Calculated properties

DFT (PBEsol) predicts that Mn3Pt (Pm-3m) (spins 120° order) has a volume per atom of 12 Å³/atom.

r2SCAN meta-GGA gives BiIn$_{4}$Ag$_{2}$SbTe$_{4}$ (#21) a volume per atom of 35 Å³/atom.

SevenNet-l3i5+D3(BJ) (machine-learned potential) gives TiGeO$_{4}$ (#119) a volume per atom of 11 Å³/atom.

PET-OMat-S (machine-learned potential) gives ZnRu$_{4}$Ta$_{3}$ (#166) a volume per atom of 15 Å³/atom.

In the lab, Cu2ZnSnS4 (I-4) shows a volume of 20.02 Å³/atom (293 K, diffraction). r2SCAN meta-GGA predicts that CZTS (#39) has a volume per atom of 20 Å³/atom.

HISS predicts that Pb$_{3}$Rb$_{2}$Te$_{5}$ (#12) has a volume per atom of 41 Å³/atom.

WC predicts that InSn$_{4}$AuSb$_{4}$ (#3) (at a pressure of 4.5 GPa) has a volume per atom of 25 Å³/atom.

HSE06 hybrid DFT gives TlK$_{2}$As (#38) a volume per atom of 37 Å³/atom.

EAM (force field) predicts that WCo7 (Fm-3m) (+1% biaxial strain in the (001) plane) has a volume per atom of 12 Å³/atom.

r2SCAN meta-GGA gives infinite-layer SrCuO2 (P4/mmm) a volume per atom of 13 Å³/atom.

r2SCAN meta-GGA predicts that In$_{3}$Sc$_{4}$N$_{7}$ (#139) has a volume per atom of 12 Å³/atom.

r2SCAN meta-GGA predicts that PtNiNb$_{5}$Ti (#25) has a volume per atom of 17 Å³/atom.